First-principles data

PBE+D3(BJ) run on germanium difluoride in Pnma, +3% biaxial strain in the (010) plane finished: average volume per atom = 17.2 Å3/atom [experimental value: unstrained GeF2 (P212121): volume = 16.73 Å³/atom (diffraction)]
DFT (PBE) run on B2 LuAu finished: average volume per atom = 21.9 Å3/atom [experimental value: volume = 21.35 Å³/atom (diffraction)]